Q: What does LDA give for tetragonal Sr2Pt3LiSb4 (P-4m2, #115)?
A: The electronic density of states near the Fermi level (within about 0.2 eV) is 0.361 states/eV per atom.

Q: What does GGA-PBEsol give for monoclinic LiCdInSe3 (Cm, #8) (+2% biaxial strain in the (010) plane)?
A: The electron effective mass m* is 0.14 m_e.

Q: What does AM05 give for Ca2TeF2 (P-3m1) (-1.5% biaxial strain in the (11-20) plane, other dimensions held)?
A: The electron effective mass m* is 0.56 m_e.

Q: What does r²SCAN+rVV10 give for tetragonal FeSbO4 (I4_1md, #109) (+2.4% biaxial strain in the (001) plane)?
A: The magnetic moment is 0.00 μB/atom.

Q: What does vdW-DF-C09 give for Hf3ZrO8 (P-4m2) (-3% biaxial strain in the (001) plane) (remark: doubtful)?
A: The hole eff. mass (directional harmonic avg.) is 1.186 m_e.

Task: estimate the r²SCAN result for tetragonal YbZnSbF (P4/nmm, #129) (on the lattice of EuZnSbF) (remark: 4f levels left out).
Answer: median optical excitation energy 3.747 eV

Q: What does GGA-PBEsol give for Pb2ZrO4 (I4/mmm) (remark: doubtful)?
A: The hole eff. mass (directional harmonic avg.) is 0.528 m_e.

Task: estimate the rev-vdW-DF2 result for an isolated sheet of CrBiS4.
Answer: workfunction 6.35 eV

Task: estimate the MACE-MPA-0 (machine-learned potential) result for monoclinic CGeSi3 (C2/m, #12).
Answer: bulk modulus 82 GPa

Q: What does HSE give for rutile VO2 (P42/mnm) (-2.25% uniaxial strain along [110], other dimensions held)?
A: The largest local magnetic moment (spin contribution) is 0.891 μ_B.

Task: estimate the r²SCAN result for tetragonal Lu5SbBi4 (I4/m, #87).
Answer: electronic density of states near the Fermi level (within about 0.2 eV) 0.117 states/eV per atom

Q: What does GGA-PBEsol give for tetragonal CoNb6 (I4/mmm, #139)?
A: The electronic density of states near the Fermi level (within about 0.2 eV) is 1.035 states/eV per atom.

Q: What does MACE-MPA-0 (machine-learned potential) give for tetragonal CrCo7 (P4/mmm, #123) (-3% biaxial strain in the (001) plane)?
A: The atomic volume is 10.6 Å³/atom.

Q: What does HSE06+D3 give for trigonal ordered Sn0.5Ge0.5S0.5Se1.5 (P3m1, #156) (+2.4% biaxial strain in the (0001) plane, other dimensions held)?
A: The calculated lowest direct band-gap energy E_dir is 1.065 eV, the E_strain is 12.40 meV/atom and the average in-plane stress (σ_xx + σ_yy)/2 (tensile > 0) is 3.289 GPa.

Q: What does GGA-PBEsol give for rhombohedral SrPbSSe (R3m, #160) (on the lattice of SrCaSSe)?
A: The bulk modulus is 70 GPa.

Q: What does PET-OMAD-S (machine-learned potential) give for tetragonal Ca2MgNi4Al3 (P-4m2, #115) (-0.8% uniaxial strain along [001])?
A: The E_strain is 0.122 meV/atom and the uniaxial stress σ (positive in tension) is -0.273 GPa.

Task: estimate the GGA-PBEsol result for rhombohedral BaIrCu2 (R-3m, #166) (remark: without LO-TO splitting).
Answer: ω_max(Γ) 230 1/cm

Task: estimate the HSE12s result for MnIr2Sn4 (R-3m) (on the lattice of MnIr2Al4).
Answer: calculated energy gap 0.00 eV

Task: estimate the r²SCAN result for cubic W3Au (Pm-3n, #223) (+0.8% uniaxial strain along [111]).
Answer: E_strain 0.221 meV/atom and uniaxial stress σ (positive in tension) 0.737 GPa

Task: estimate the SevenNet-0 (machine-learned potential) result for hexagonal CsScTe2 (P6_3/mmc, #194).
Answer: modulus of rigidity (Hill average) 9.79 GPa, VRH-averaged elastic modulus E 25.57 GPa, elastic stiffness constant C11 36.61 GPa, elastic stiffness constant C12 15.32 GPa, elastic stiffness constant C13 14.85 GPa and elastic stiffness constant C33 34.85 GPa

Q: What does rev-vdW-DF2 give for CaBi2S4 (R-3m)?
A: The electron effective mass m* is 0.27 m_e.

Q: What does r²SCAN give for tetragonal NpNi2Ge2 (P4/mmm, #123) (+1% uniaxial strain along [001])?
A: The magnetic moment is 0.03 μB/atom.

Q: What does r²SCAN give for monoclinic C10H8I2N2Pt (C2/c, #15) (at 4 GPa) (remark: doubtful)?
A: The electron effective mass m* is 2.49 m_e.

Task: estimate the EAM (force field) result for FePdNi (Ama2) (remark: doubtful: it relaxed to a cell whose proportions differ from the given one's by over 8%).
Answer: bulk modulus 156 GPa

Task: estimate the GGA-PBEsol result for trigonal BaPb2Te3 (P-3m1, #164) (-0.5% biaxial strain in the (0001) plane).
Answer: hole eff. mass (directional harmonic avg.) 0.250 m_e, median optical excitation energy 2.795 eV, E_strain 0.311 meV/atom and average in-plane stress (σ_xx + σ_yy)/2 (tensile > 0) -0.251 GPa

Q: What does GGA-PBEsol give for MgAgZn2S4 (Ama2)?
A: The Debye temperature (elastic) is 257.3 K.

Task: estimate the r²SCAN result for tetragonal Zr9Pd11 (I4/m, #87) (at 16 GPa).
Answer: calculated energy gap 0.00 eV

Task: estimate the GGA-PBEsol result for hexagonal ScTaPt4Ga2 (P-6m2, #187) (on the lattice of ScTaNi4Ga2).
Answer: calculated energy gap 0.00 eV

Q: What does optPBE-vdW give for NbSn2Te3SSe2 (Cm)?
A: The electronic density of states near the Fermi level (within about 0.2 eV) is 0.393 states/eV per atom.

Q: What does OFR2 give for 4H-Ag (P6_3/mmc, #194) (+2% uniaxial strain along [11-20])?
A: The atomic volume is 16.9 Å³/atom.
In experiments on unstrained Ag (P63/mmc), the volume is 18.04 Å³/atom (diffraction).

Q: What does PBEsol+DMFT give for MnCo3Al2 (P-3m1)?
A: The largest long-lived d-shell local moment in the paramagnetic state is 3.284 μ_B and the maximum short-time (τ = 0) d-shell moment is 3.497 μ_B.

Task: estimate the GGA-PBEsol result for tetragonal KLiSe (P4/nmm, #129).
Answer: atomic volume 23.9 Å³/atom
When KLiSe (P4/nmm) is measured, the volume is 24.62 Å³/atom (diffraction).